Task: estimate the DFT (PBEsol) result for NaTl-type LiAl (uniaxial [111] strain of +1.5%) (remark: doubtful).
Answer: Drude ħω_p (ab-plane component) 2.795 eV

Q: What does DFT (LDA) give for half-Heusler MgAgSb?
A: The heat of formation is -0.27 eV atom⁻¹.

Experimentally, TiCu (P4/mmm) has a volume of 14.08 Å³/atom (diffraction).
Task: estimate the DFT (r2SCAN) result for delta-TiCu (space group P4/mmm).
Answer: volume 14.0 A^3/atom

Task: estimate the DFT (PBEsol) result for antiperovskite Ca3NSb (uniaxial [001] strain of -0.8%).
Answer: incompressibility 64 GPa

Task: estimate the MACE-MPA-0 (machine-learned potential) result for VTaC2 (space group P-6m2).
Answer: volume 12.1 A^3/atom

Q: What does GW (G₀W₀@PBEsol) give for In3P2As (space group P3m1)?
A: The theoretical smallest valence-to-conduction band gap at the same k-point is 0.637 eV.

Task: estimate the DFT (PBEsol) result for cubic Laves phase CaPt2.
Answer: room-temperature resistivity 26.4 μΩ·cm

Task: estimate the SevenNet-l3i5 (machine-learned potential) result for W3Nb2 (space group R-3m).
Answer: frequency of the lowest Γ-point optical mode (negative values denote imaginary frequencies) 94.40 1/cm

Task: estimate the DFT (PBEsol) result for LiGaGe (space group F-43m) (lattice fixed to that of LiAlGe).
Answer: average nearest-neighbor distance 2.579 Å and mean distance between the gallium site and the 4 closest atoms 2.579 Å

Q: What does PBE+D2 give for ScAl2N3 (space group P3m1) (under uniaxial strain of +3% in the [0001] direction, other dimensions fixed) (remark: doubtful)?
A: The reciprocal of the direction-averaged inverse hole effective mass is 1.018 m_0.

Task: estimate the DFT (PBE) result for antifluorite Li2Se (space group Fm-3m) (3 GPa).
Answer: CBM effective mass 0.36 m_0

Q: What does PET-OMat-S (machine-learned potential) give for Ga2AlSbAs2 (space group I-4m2) (remark: without LO-TO splitting)?
A: The highest optical phonon frequency at Γ is 346 1/cm.

Q: What does PET-OMAD-S (machine-learned potential) give for Al3PN2 (space group I-4m2)?
A: The incompressibility is 144 GPa.

In the lab, unstrained GaAs (sphalerite, F-43m) shows a density of 5318 kg/m³.
Q: What does DFT (PBEsol) give for zinc-blende GaAs (space group F-43m) (ε_biax = -3% in the (001) plane)?
A: The calculated density is 5.474 g/cm^3, the average nearest-neighbor distance is 2.426 Å, the minimum distance from Ga to its nearest neighbors is 2.426 Å, the maximum first-shell bond length around gallium is 2.426 Å and the lattice strain Δd/d0 of the (001) planes is 2.656 %.

Experimentally, GaP (F-43m) has an electron mass of 0.25 m_e (n-type, cyclotron mass, B along [100], pulsed-field cyclotron resonance).
Q: What does RPBE+D3+SOC give for zinc-blende GaP (1 GPa)?
A: The CBM effective mass is 0.31 m_0.

Task: estimate the optB88-vdW result for HfZrC2 (space group P4/mmm).
Answer: volume 12.9 A^3/atom